Simulation summary

According to WC, ordered W0.75Mo0.25O3 in P4mm (remark: doubtful: it includes the strain energy of another functional's geometry) has a ΔE_f of -2.1 eV per atom.

In experiments on Ca5Ga2As6 (Pbam), the volume is 23.90 Å³/atom (diffraction). At the DFT-r2SCAN level, Ca5Ga2As6 in Pbam shows a mean atomic volume of 24 Å3/atom.

At the rSCAN level, a sheet of TiSe2 (remark: doubtful) shows a work function φ of 5.5 eV.

In experiments on Sb2O4 (phase not stated), the formation enthalpy is -907.5 kJ/mol (298 K). At the DFT-PBEsol level, SbO2 in P42/mnm shows a ΔE_f of -1.2 eV per atom.

At the DFT (LDA) level, ordered In0.75Al0.25N in Pm shows a calculated energy band gap of 0.5 eV.

In the lab, unstrained TiO2 (P42/mnm) shows a volume of 10.39 Å³/atom (300 K, diffraction). According to GFN1-xTB (tight binding), TiO2(B) (ε_biax = +1.5% in the (100) plane) has a mean atomic volume of 11 Å3/atom.

At the DFT-PBEsol level, Hf2ZrNiSi4 in Pm shows a ΔE_f of -0.7 eV per atom.

According to DFT-PBEsol, PtCu4 in Immm (ε_biax = +2.4% in the (001) plane) has a maximum first-shell Pt–neighbour separation r_max of 2.728 Å and a strain perpendicular to the (001) plane of -2.106 %.

At the DFT-PBEsol level, Hf2TiCN2 in I4/mmm shows a density of states within about 0.2 eV of the Fermi energy of 0.270 states/eV per atom, a polarization-averaged intraband plasma energy of 6.290 eV, an ab-plane unscreened plasma frequency of 7.239 eV, a c-axis Drude plasma frequency of 3.724 eV, a direction-averaged ρλ of 10.07 10⁻¹⁶ Ω m² and a ρ_0λ within the basal plane of 7.892 10⁻¹⁶ Ω m².

According to MACE-MPA-0 (machine-learned potential), LiAg2Sn in P42/mmc has a shear modulus (VRH average) of 13.95 GPa, a Hill Young's modulus E_H of 38.47 GPa, a highest phonon frequency at q = 0 for the cell used in the calculation of 348.8 cm^-1, a relative energy vs. Fm-3m ordering of 84.51 meV/atom and a ν (Hill average) of 0.379.

According to rigid-ion Morse (force field), BaCaTi2O6 in Amm2 (remark: doubtful) has a mean atomic volume of 12 Å3/atom.

According to DFT-PBE, TbMn2OsB4 in Cmcm has an a-axis length of 3.031 Å, a b of 11.38 Å and a c-axis length of 9.664 Å.

According to DFT-PBE, ordered Ta0.5Nb0.5N in P-6m2 (+2% uniaxial deformation along [0001]) has a mean atomic volume of 11 Å3/atom.

At the DFT-r2SCAN level, SnGe2O6 in C222 shows a calculated minimum direct band gap of 3.213 eV.

At the HSE06@PBE level, KMoAl2F6 in Fm-3m shows a calculated energy band gap of 1.5 eV.

At the DFT-r2SCAN level, Ca2TiSnO6 in Pmm2 (remark: doubtful: the cell is unstable against strain in DFT) shows a shear modulus (VRH average) of 62.98 GPa, a Hill Young's modulus E_H of 165.1 GPa, a ν (Hill average) of 0.311, an aggregate compressional wave velocity V_P of 7.107 km s⁻¹, a S-wave velocity of the polycrystalline material of 3.722 km s⁻¹ and a Θ_D (elastic) of 533.8 K.

In the lab, unstrained GeSb2Te4 (stable, layered, R-3m) shows a = 4.24, c = 41.125 Å and a density of 6.467 g/cm³ (calculated from lattice parameters). At the DFT-PBEsol level, GeSb2Te4 in R-3m (ε_biax = -1% in the (0001) plane) shows an a-axis length of 4.204 Å, a c-axis length of 39.27 Å, a theoretical density of 6.851 g/cm³, a mean NN distance of 2.974 Å, a d_min(Te–first shell) of 2.921 Å and a maximum first-shell Te–neighbour separation r_max of 3.241 Å.

According to DFT-r2SCAN, BaMg2P2 in P-3m1 (+0.75% biaxial strain in the (0001) plane) has a calculated minimum direct band gap of 2.155 eV.

According to GW (G0W0 from PBEsol), LiPF6 in R-3 has a calculated minimum direct band gap of 12.72 eV.

At the DFT-PBEsol level, WMoGeSi3 in Amm2 (+1% biaxial strain in the (100) plane, other dimensions held) shows a calculated energy band gap of 0.0 eV.

According to DFT-r2SCAN, Mg2GeSiO6 in Cc (+1.2% uniaxial deformation along [010]) has an electron band mass of 0.46 mₑ.

At the HSE06@PBE level, CsY2CAs in P4mm shows a calculated minimum direct band gap of 1.361 eV.

According to DFT-PBEsol, Ti3Ta2Pt4Cu in P4mm has a theoretical density of 14.84 g/cm³, a mean NN distance of 2.745 Å, an a-axis length of 2.782 Å, a c-axis length of 19.50 Å and a Pt-site bond distance averaged over the first neighbor shell of 2.880 Å.

At the DFT-PBEsol level, TiVO4 in P-421m (+3% uniaxial strain along [110]) shows a mean atomic volume of 10 Å3/atom.

At the WC level, Ti5NiBSi2 in Amm2 (ε_biax = +2% in the (001) plane) shows a calculated energy band gap of 0.0 eV.

According to rev-vdW-DF2, SnWS2Se2 in P2/m has a mean atomic volume of 22 Å3/atom.

Experiment gives MgGeO3 (R-3) at ambient pressure a volume of 9.67 Å³/atom (diffraction). At the PET-MAD-S 1.6 (machine-learned potential) level, ilmenite-type MgGeO3 (at a pressure of 2.5 GPa) shows a mean atomic volume of 10 Å3/atom.

At the DFT-PBE level, CoCuSn2 in P-3m1 (-2.4% biaxial strain in the (11-20) plane) shows a density of states within about 0.2 eV of the Fermi energy of 0.605 states/eV per atom, an average electron speed at the Fermi level of 5.733 10⁵ m/s, an energy relative to the unstrained structure of 9.450 meV/atom and a mean in-plane stress (negative in compression) of -3.678 GPa.

According to PBE+U, BaSrHf2O6 in Cmmm (remark: doubtful) has a directionally averaged hole effective mass (harmonic mean) of 1.245 mₑ.

According to DFT-PBEsol, La2TiBiO6 in P4/mmm (at 5 GPa) has a mean atomic volume of 14 Å3/atom.

Experimentally, InN (P63mc) has a volume of 15.39 Å³/atom (diffraction). At the GFN1-xTB (tight binding) level, InN in F-43m shows a mean atomic volume of 17 Å3/atom.

According to SevenNet-l3i5+D3(BJ) (machine-learned potential), ordered AlSe0.5S0.5 in R3m has a ΔE_f of -0.8 eV per atom.